DFT results

## AlB2-type vanadium diboride (P6/mmm), +0.8% uniaxial strain along [1-100]
PBE results
computed bandgap energy: 0.00 eV
observed: unstrained VB2 (P6/mmm): band gap = 0 eV (a metal, no gap)

## PtMn3 (Pm-3m)
LDA results
remark: not the ground state
computed bandgap energy: 0.00 eV
observed: band gap = 0 eV (cubic L1_2, metallic, no gap)

## trigonal ordered W0.5Mo0.5S1.5Se0.5 (P3m1)
GFN1-xTB (tight binding) results
remark: doubtful: it relaxed to a cell whose proportions differ from the given one's by over 8%
computed bandgap energy: 1.29 eV

## cubic strontium hafnate (Pm-3m)
r²SCAN results
computed bandgap energy: 4.34 eV
observed: band gap = 6.1 eV (cubic perovskite)

## cubic In4 Mn1 (Im-3m)
SCAN results
computed bandgap energy: 0.00 eV

## cubic ordered Mg0.5Hg0.5In2S4 (F-43m), +4.5% biaxial strain in the (110) plane, other dimensions held
HSE06 results
computed bandgap energy: 1.28 eV

## 10H-zinc sulfide, +4.5% uniaxial strain along [0001], other dimensions held
LDA results
computed bandgap energy: 1.99 eV
observed: unstrained ZnS (phase not stated): band gap = 3.6 eV (300 K)

## cubic lithium hydride (LiH) (Fm-3m), -1% uniaxial strain along [111]
PBE+D3(BJ) results
computed bandgap energy: 2.89 eV

## rhombohedral ordered Sc0.5Ga0.5N (R-3m), on the lattice of ScInN2
HSEsol+SOC results
computed bandgap energy: 2.59 eV

## WTaN2 (P3m1)
SCAN results
computed bandgap energy: 0.00 eV

## cubic Li1 Pd1 (Pm-3m), on the lattice of MgPd
PBEsol results
computed bandgap energy: 0.00 eV

## trigonal ordered InP0.5As0.5 (P3m1), P3m1 order with 38% unlike pairs
HSE06@PBE results
computed bandgap energy: 0.73 eV

## CaH2O2, sheet, +0.75% biaxial strain in its plane
HSE06@PBE results
computed bandgap energy: 5.36 eV

## monoclinic aluminum tantalate (AlTaO4) (C2/m), +4.5% uniaxial strain along [010]
r²SCAN results
computed bandgap energy: 4.37 eV

## monoclinic In1 N2 Tl1 (Cm), +3% shear strain between [001] and [010]
PBEsol results
computed bandgap energy: 0.00 eV

## trigonal Cd2 Hg1 Te6 Zn3 (P3m1)
PBEsol results
computed bandgap energy: 0.34 eV

## Pt5Se4 (P21/c)
r²SCAN results
computed bandgap energy: 0.00 eV

## SrBi2O4, sheet
HSE06@PBE results
computed bandgap energy: 4.08 eV

## monoclinic ZrO2 (P21/c)
PBE results
computed bandgap energy: 3.54 eV
observed: band gap = 5.3 eV

## ordered Sn0.5Ge0.5S0.5Se0.5, sheet, +2% uniaxial strain along a shortest lattice vector, other dimensions held
HSE06@PBE results
computed bandgap energy: 1.60 eV

## cubic Ni4 O8 Si1 Ti1 (F-43m), +1.6% uniaxial strain along [001]
HSE06 results
computed bandgap energy: 4.12 eV

## KI (Fm-3m)
PW91 results
computed bandgap energy: 3.87 eV
observed: band gap = 6.3 eV (rocksalt, 80 K, direct, Γ15(3/2)-Γ1 interband threshold, optical absorption)

## GaAlAsSb (R3m), +2% biaxial strain in the (10-10) plane
HSE06@PBE results
computed bandgap energy: 0.72 eV

## ordered ZrSnS0.5Se3.5, sheet, +1.2% uniaxial strain in its plane, at right angles to a shortest lattice vector
WC results
computed bandgap energy: 0.00 eV